Calculated properties

At the PET-OMAD-S (machine-learned potential) level, Rh5TlAl4 in P4/mmm (+1.2% shear strain between [100] and [001]) shows a strain-induced change in total energy of 0.392 meV/atom and a shear component of the stress tensor of 0.748 GPa. At the r²SCAN level, Mg2CuGaSe4 in I-4, no. 82 (at 4 GPa) shows a theoretical band-gap energy of 1.76 eV. At the GGA-PBEsol level, C54 TiGe2 in Fddd (+3% uniaxial strain along [100]) shows a N(E) within ~0.2 eV of EF of 0.354 states/eV per atom, a strain-induced change in total energy of 8.762 meV/atom and a stress along the uniaxial loading direction (positive for tension) of 6.023 GPa. At the GGA-PBEsol level, Ag2Te2Se in C2/m, no. 12 shows a N(E) within ~0.2 eV of EF of 0.526 states/eV per atom. At the HSE level, CdZn5SSe5 in P3m1, no. 156 (-1.6% uniaxial strain along [11-20]) shows a volume of 23.4 A^3/atom. According to GGA-PBEsol, MnAu8Cu2 in C2/m, no. 12 (-1.5% biaxial strain in the (100) plane) has a largest Au–ligand distance in the first coordination shell of 3.050 Å and an out-of-plane strain ε⊥ for the (100) orientation of 2.527 %. At the LDA level, CaZn2O3 in Immm, no. 71 (remark: doubtful: it includes the strain energy of another functional's geometry) shows a formation energy per atom of -2.16 eV atom⁻¹. According to r²SCAN, W3CrO12 in Cm has a theoretical band-gap energy of 1.42 eV. At the HSE level, WTiSn2Se8 in C2/m, no. 12 (remark: doubtful: it includes the strain energy of another functional's geometry) shows a formation energy per atom of -0.51 eV atom⁻¹. At the TASK level, Pb2CuWO6 in C2/m, no. 12 shows a magnetic moment per atom of 0.10 μB/atom. At the LDA level, CrSCl in Pmmn, no. 59 (+1% biaxial strain in the (001) plane) shows a magnetic moment per atom of 1.00 μB/atom. In the lab, ZnS (R3m) shows a volume of 19.85 Å³/atom (15-layer polytype, diffraction). At the GGA-PBEsol level, 15R-ZnS in R3m, no. 160 shows a volume of 19.2 A^3/atom. At the r2SCAN-L level, Ca2PtRhSi2 in P21/m (+1.5% biaxial strain in the (001) plane, other dimensions held) shows a N(E) within ~0.4 eV of EF of 0.599 states/eV per atom. According to GGA-PBEsol, LiH3N3C3S3Cl in R3m, no. 160 has a calculated density of 1.614 g/cm^3, a ⟨dNN⟩ of 1.403 Å, a lattice parameter a of 8.562 Å, a c lattice constant of 10.68 Å and an average distance from the S site to its first coordination shell of 1.644 Å. At the SevenNet-l3i5 (machine-learned potential) level, LiLa2AgO2S2 in P-4m2, no. 115 shows a lowest optical-branch frequency at the BZ center (negative for an imaginary mode) of 46.57 cm^-1. At the r²SCAN level, TiMoNiRu5 in Pmm2, no. 25 shows a reflectivity at 589 nm of 70.00 % and a refractive index at 193 nm of 0.847. At the PET-MAD-S 1.6 (machine-learned potential) level, IrSnTe4 in C2/m (P2/m order with 0% unlike pairs) shows a volume of 28.7 A^3/atom. At the HSE level, Ag2PdAuSn2 in P4/nmm, no. 129 shows a N(E) within ~0.4 eV of EF of 0.274 states/eV per atom. According to GGA-PBEsol, In4AlP3As2 in Imm2, no. 44 has a hole effective mass mh* harmonically averaged over directions of 0.325 m₀ and a median of the optical transition energies of 3.784 eV. At the mBEEF level, Rb2TlBr3 in Immm, no. 71 shows a me* of 0.66 m₀. At the HSE level, Ba2Pd6SiAs in R-3m, no. 166 shows a theoretical band-gap energy of 0.00 eV. At the r²SCAN level, antiperovskite Ba3SnO (+3% biaxial strain in the (001) plane, other dimensions held) shows a strain-induced change in total energy of 15.68 meV/atom and an avg. in-plane stress (+ = tension) of 2.431 GPa. According to AM05, CsMoBr6 in R-3m has a largest local spin magnetic moment μ_spin of 0.832 μ_B. According to PBEsol+D3(BJ), AgF3 in C2/m, no. 12 (remark: doubtful: a missing or small moment may come from starting with too little spin, or none) has a N(E) within ~0.2 eV of EF of 0.568 states/eV per atom. According to MACE-MPA-0 (machine-learned potential), Cu3VSe2Te2 in I-4m2, no. 119 has a volume of 24.5 A^3/atom. At the GGA-PBEsol level, NiCu5 in R32, no. 155 shows a volume of 11.1 A^3/atom. According to PBEsol+D3(BJ), Ba2SbBr in R-3m, no. 166 has a G_Hill of 15.15 GPa, a modulus of elasticity (Hill average) of 38.66 GPa, a stiffness matrix element C11 of 63.38 GPa, a stiffness matrix element C12 of 20.40 GPa and a stiffness matrix element C13 of 26.93 GPa. At the r2SCAN+rVV10 level, Nb2SSeTe2 in P3m1, no. 156 (-0.5% biaxial strain in the (0001) plane) shows an out-of-plane strain ε⊥ for the (0001) orientation of 0.192 %. At the r²SCAN level, Co3NiGa2 in P-3m1, no. 164 shows a magnetic moment per atom of 0.57 μB/atom. At the GGA-PBEsol level, Y4SnPTe2 in Imma, no. 74 (C2/m order with 62% unlike pairs) shows a bulk modulus K of 69 GPa. According to GGA-PBEsol, BaMgPH in P4/nmm, no. 129 has a me* of 0.64 m₀. According to HSE, Al3S4 in P-43m, no. 215 has a theoretical band-gap energy of 0.00 eV.